First-principles data

[r²SCAN, intrinsic part, bands filled at 300 K] Bi12AlO20 (I23): r²SCAN intrinsic SHC for a spin current polarized along its flow direction = 69 ħ/e S/cm, spin Hall conductivity (r2SCAN) = 79 ħ/e S/cm
[G0W0 from r²SCAN (with r²SCAN's spin-orbit coupling added)] trigonal LuAgTe2 (P3m1): smallest direct bandgap in single-shot GW (G₀W₀) with spin–orbit effects = 2.41 eV, calculated direct QP gap minus fundamental QP gap (G_0W_0, SOC included) = 0.55 eV
[Boltzmann equation in the hybrid HSE06, with Te's mass set to 24.3] orthorhombic La4AuTe3 (Cmmm), temperature: 300, mass of: Te, mass: 24.3 (remark: without scattering by electrons or spins, k-mesh untested; metallic, and in good metals electrons carry most of the heat; the lattice part leaves out scattering by electrons, so may be too high): average lattice thermal conductivity at 300 K from the Boltzmann transport equation (HSE06, mass of one element changed) = 10.54 W/m·K, phonon thermal conductivity κ_ph in the best heat-conducting direction at 300 K from HSE06 Boltzmann transport, with the mass of one atomic species altered = 11.27 W/m·K, phonon thermal conductivity κ_ph in the lowest-κ direction at 300 K, from the Boltzmann equation with the HSE06 hybrid functional and a modified mass for one element = 9.72 W/m·K, κ_L,max/κ_L,min at 300 K (HSE06 phonon BTE, mass of one element altered) = 1.16, HSE06-BTE mean phonon thermal conductivity κ_ph at 300 K with no isotope disorder and the mass of one element substituted = 10.56 W/m·K, a-axis lattice thermal conductivity at 300 K (BTE, HSE06, atomic mass of one element modified) = 10.62 W/m·K
[r2SCAN] GeAs4O12 (Pbcn): density ρ = 3.51 g/cm³, energy above the convex hull of competing phases = 86 meV/atom, cohesive energy per atom = 4.15 eV/atom
[the Bethe-Salpeter equation (on r²SCAN's bands)] beta-gallia: E_b^BSE (lowest singlet exciton) = 0.253 eV, splitting between the lowest singlet and the lowest bright exciton = 0.000 meV, offset above S_1 of the lowest singlet exciton that is not optically dark = 0.000 meV [experiment: exciton binding 0.12 eV (by spectroscopic ellipsometry, on a single crystal)]
[r2SCAN] orthorhombic Ti2NbSnN (Cmcm): modulus of elasticity in shear = 53 GPa, Young's modulus of elasticity = 143 GPa
[B3LYP] monoclinic CdZn2O3 (Cc): calculated smallest direct band-gap energy E_g,dir = 2.01 eV, calculated fundamental gap including spin–orbit effects = 2.01 eV, density ρ = 5.92 g/cm³, energy above the convex hull of competing phases = 26 meV/atom
[r2SCAN] orthorhombic YVB4 (Pbam): net magnetic moment μ = 0.0 μB/atom
[phonons at Γ and the response to a field (r²SCAN)] triclinic Y4Zr3O12 (P-1): ε_s (AMSET input) = 18.9, effective PO phonon energy ħω_PO = 74 meV
[r²SCAN+rVV10] orthorhombic PrGaTe2 (Cmcm): bulk elastic modulus = 51 GPa
[Meep, on r²SCAN] Fe2NiB (Pnma): WGP extinction ratio at 365 nm = 27.4 dB, wire-grid transmission for the passed polarisation at 365 nm = 66 %
[r²SCAN with the gap of HSE06, with independent particles] trigonal barium zinc niobate (P-3m1): max. principal RI (λ = 450 nm) = 2.24